Computed values

- ScMn3Co4Sb4 in P-43m: r2SCAN bulk modulus K 92 GPa
- lithium platinate in Fddd: r2SCAN calculated Eg 2.47 eV [expt.: Li2PtO3 (C2/m): band gap 2.3 eV (UV-visible reflectance)]
- CdZn3Se4 in I-42m: HSE06 calculated Eg (direct) 2.16 eV, calculated fundamental gap including spin–orbit effects 2.02 eV [expt.: CdZn3Se4 (alloy, F-43m): band gap 2.46 eV (film, 15 K, photoluminescence)]
- SnBi6Sb2Se in Imm2: r2SCAN+rVV10 magnetic moment per atom 0.00 Bohr magnetons per atom
- POBr in P212121: r2SCAN+rVV10 magnetic moment per atom 0.00 Bohr magnetons per atom
- SbBrF2 in Cmc21: r2SCAN+D4 density 4.33 g/cm³, energy above the lowest-energy combination of other phases 30 meV per atom
- disilicon tritelluride in C2: r2SCAN modulus of rigidity 8 GPa, Young's modulus 20 GPa
- LiAgSe in R-3m: r2SCAN+D4 bulk modulus K 52 GPa
- Y5Ni2Rh3 in R-3m: r2SCAN calculated Eg 0.00 eV
- AcZn3As3 in P63/mmc, temperature: 600: PET-OMat, anharmonic (SCPH), on a structure that the potential relaxed and DFT didn't lowest static phonon frequency in the supercell at 600 K (SCPH, machine-learned potential) -9 cm^-1, lowest static phonon frequency among unit-cell-doubling modes at 600 K from SCPH using a machine-learning interatomic potential 43 cm^-1, static frequency of the lowest Γ-point optical phonon at 600 K from SCPH with a machine-learned potential -9 cm^-1, lowest static optical phonon frequency at Γ, if that mode is polar (SCPH, ML potential, 600 K) -9 cm^-1, σ^A (600 K, SCPH, MLIP, incl. zero-point motion) 0.41, volume at 600 K from SCPH with a machine-learned potential 24.59 Å³ per atom
- HfGaSb(113) surface in Fdd2: r2SCAN+rVV10 surface formation energy 1.35 J/m²
- FeB2O4 in I-42d: HSE06, on the structure from r2SCAN+U optical permittivity ε_opt 3.02
- NaFeAlH6 in P312: HSE06 calculated Eg (direct) 3.50 eV
- ScSbS3 in P21/m: r2SCAN+rVV10 formation energy from the elements -1.22 eV atom⁻¹
- KMgAsO4 in P63: r2SCAN optical permittivity ε_opt 2.42, lowest zone-center optical phonon frequency 41 cm^-1, highest Γ-point phonon frequency including LO–TO splitting 934 cm^-1, average polar-mode frequency ⟨ω⟩ 70 cm^-1
- AlSiS3 in P-31m: HSE06 calculated Eg (direct) 3.24 eV
- LaScSi2O4N2(010) surface in C2/c: r2SCAN surface formation energy 1.33 J/m²
- Zn3CoS4 in P-43m, temperature: 300: r2SCAN relative weight of four-phonon processes in the scattering of heat-conducting phonons at 300 K (r2SCAN Boltzmann transport) 22.1 %, cutoff MFP giving half of the total lattice thermal conductivity at 300 K by the BTE with the r2SCAN meta-GGA 432.8 nm
- Sc2Tc3Rh in P63/mmc: r2SCAN modulus of rigidity 65 GPa, Young's modulus 175 GPa
- tetragonal yttrium oxyfluoride: r2SCAN+U volume per atom 13.3 Å³ per atom [expt.: YOF (R-3m): volume 13.10 Å³/atom (diffraction)]
- CuAlSi2P4 in I-4, temperature: 300, grain: 20: Boltzmann equation in r2SCAN mean κ_lat at T = 300 K obtained by solving the phonon Boltzmann equation with r2SCAN force constants 30.45 W/m·K, minimum principal component of κph(300 K) from the BTE at the r²SCAN level 29.58 W/m·K, lattice thermal conductivity anisotropy ratio κ_max/κ_min at 300 K (BTE, r2SCAN) 1.04, mean relative spectral width of the phonon modes at 300 K from Boltzmann transport theory at the r²SCAN level 0.56 %, off-diagonal fraction κOD/κL at 300 K (BTE, r2SCAN) 0.30 %, direction-averaged κL (r2SCAN, 300 K, 20 nm grains) 4.53 W/m·K
- CuAs2 in P21/c, temperature: 600, bands: hse06, carriers: electrons, doping: 19: phonons at Γ and the response to a field (r2SCAN) static dielectric constant used in AMSET 20.2, polar phonon effective energy ħω_eff 18 meV
- NH4Zn4RhZr3F24 in P1: r2SCAN+rVV10 density 3.87 g/cm³, energy above the lowest-energy combination of other phases 68 meV per atom, E_coh 4.59 eV atom⁻¹
- NaCuB3Se(001) surface in I4/mmm: r2SCAN valence band maximum below the vacuum level 3.87 eV